Calculated properties

Task: estimate the r2SCAN0 result for monoclinic Ge1 O6 Ti2 (space group C2).
Answer: calculated minimum direct band gap 6.614 eV

Task: estimate the PET-MAD-S 1.6 (machine-learned potential) result for orthorhombic Si3 Ti1 V1 Zr1 (space group Amm2) ([001], [010] shear strain component = +0.75%).
Answer: E<sub>strain</sub> 0.261 meV atom⁻¹ and shearing stress (τ) 0.684 GPa

Task: estimate the LDA (VWN) result for hexagonal Cr1 S4 Ta1 (space group P-6m2) (at 2 GPa).
Answer: density of states within about 0.2 eV of the Fermi energy 0.440 states/eV per atom

Task: estimate the r2SCAN+D3(BJ) result for monoclinic Si1 Sn7 (space group Cm) (under biaxial strain of +1.5% in the (001) plane).
Answer: calculated band gap 0.00 eV

Q: What does PBE+D3(BJ) give for rhombohedral Bi1 Te1 (space group R-3m)?
A: The heat of formation is -0.10 eV atom⁻¹.
Experimentally, Bi1 Te1 (P-3m1) has a formation enthalpy of -34 kJ/mol (298 K, EMF of concentration cells).

Q: What does PBE give for cubic O6 P1 Pb2 Sb1 (space group Fm-3m)?
A: The mass density is 8.480 g cm⁻³, the average nearest-neighbor distance is 2.025 Å, the unit cell dimension a is 8.038 Å and the mean Pb-site bond distance (CN = 12) is 2.854 Å.

Task: estimate the GFN1-xTB (tight binding) result for a sheet of Mo3S4Se2 (remark: without LO-TO splitting).
Answer: top zone-centre optical mode 390 cm-1

Task: estimate the PBEsol result for IrPdNi2Si4 (space group Pm).
Answer: mass density 8.378 g cm⁻³, average nearest-neighbor distance 2.318 Å, unit cell dimension a 5.394 Å, lattice constant b 3.299 Å, lattice parameter c 5.884 Å and angle between the a and c axes of the conventional cell 90.24 deg